DFT results

crystal	symmetry	system	theory	remark	result	measured
ordered Ba0.5Ca0.5F2	#166	-	GGA-PBE	-	theoretical bandgap 6.29 eV	-
Pb3ZrSn2O9	#25	lattice fixed to that of Pb3ZrTi2O9	GGA-PBE	-	theoretical smallest valence-to-conduction band gap at the same k-point 1.818 eV	-
In3PAsSb	#44	-0.75% biaxial strain parallel to (001)	PET-OMAD-S (machine-learned potential)	-	volume 29.1 Å3/atom	-
InGa3O6	R-3	R-3 order with 12% unlike pairs	GGA-PBE	-	density 6.445 g cm⁻³; average nearest-neighbor distance 1.974 Å; lattice parameter a 5.180 Å; lattice constant c 27.94 Å	-
LaTiO3	#156	lattice fixed to that of LaLuO3	revPBE	-	total magnetic moment per atom 0.20 μ_B/atom	unstrained LaTiO3 (phase not stated): saturation moment per atom = 0.0014 μB (polycrystal, 4.2 K, weak ferromagnet, approximate value)
TaMnB4	#47	-	PET-OMat-S (machine-learned potential)	-	B0 262 GPa	-
GeCSi6	#6	-3% biaxial strain parallel to (001)	SevenNet-l3i5 (machine-learned potential)	-	total energy per atom referenced to zero strain 12.85 meV atom⁻¹; avg. in-plane stress (+ = tension) -3.743 GPa	-
Ti2Sn3S5Se5	#156	+3% biaxial strain parallel to (0001)	PET-OMAD-S+D3(BJ) (machine-learned potential)	-	volume 21.6 Å3/atom	-
zinc-blende GaBi	-	-	DFT-LDA	-	DOS within ~0.2 eV of EF 0.139 states/eV per atom	-
ZrCo6Ge3Si3	#187	+1.6% biaxial strain parallel to (0001)	GGA-PBEsol	-	volume 12.6 Å3/atom	-
Mg2InPO2	I4/mmm	-	GGA-PBE	-	enthalpy of formation -1.55 eV/atom	-
zinc-blende HgSe	F-43m	-	r²SCAN	-	temperature of fusion (T_fus) 882.3 K	melting point = 799 °C
HfSi5N8	#82	-	GGA-PBEsol	-	volume 10.5 Å3/atom	-
tetragonal ZrO2	-	under uniaxial strain of -1% in the [110] direction	GGA-PBEsol	-	lowest zone-centre optic mode frequency (negative when imaginary) 122.7 1/cm; mean electronic dielectric constant ε∞ 5.590; n∞ (orientational average) 2.364	ZrO2 (tetragonal, P42/nmc): refractive index = 2.05 (film, visible region, approximate); unstrained ZrO2 (tetragonal, P42/nmc): electronic permittivity = 4.9 (orientation average)
LaScO3	#156	at 3 GPa	GGA-PBEsol	-	lowest zone-centre optic mode frequency (negative when imaginary) 140.3 1/cm; mean electronic dielectric constant ε∞ 5.124; n∞ (orientational average) 2.264; extraordinary minus ordinary refractive index -0.055	LaScO3 (Pnma): refractive index = 2.15 (film, ellipsometry at 400 nm)
cubic Ag2O	Pn-3m	-1.6% biaxial strain in the (110) plane	GGA-PBEsol	without LO-TO splitting	ω_max(Γ) 575 1/cm	unstrained Ag2O (Pn-3m): highest zone-centre phonon = 540 cm⁻¹ (powder, 300 K, far-infrared absorption)
Ba3ZrPb2O9	P-3m1	-	r²SCAN	-	enthalpy of formation -2.48 eV/atom	-
GeTe2	#137	-	HSE	-	theoretical bandgap 0.00 eV	GeTe2 (phase not stated): optical gap = 0.84 eV (film, annealed at 60 °C, partly crystallised, Tauc plot)
CaTiO3	P4mm	-	SevenNet-l3i5+D3(BJ) (machine-learned potential)	-	enthalpy of formation -3.18 eV/atom	CaTiO3 (monoclinic): formation enthalpy = -1662 kJ/mol
In5AlP6	#115	-	HSE06@PBE	-	theoretical bandgap 1.68 eV	-
RbLaSn2O6	P4/mmm	+1.5% biaxial strain in the (100) plane	GGA-PBEsol	-	theoretical smallest valence-to-conduction band gap at the same k-point 1.562 eV	-
In2GaScN4	#82	+0.8% biaxial strain parallel to (100)	GGA-PBE	-	theoretical smallest valence-to-conduction band gap at the same k-point 1.776 eV	-
GaBP2	P3m1	+2% uniaxial strain along [0001]	GGA-PBE	-	mean transverse normal strain -0.255 %	-
Pt3NiAl4	#146	-	GGA-PBE	doubtful	DOS within ~0.2 eV of EF 0.195 states/eV per atom	-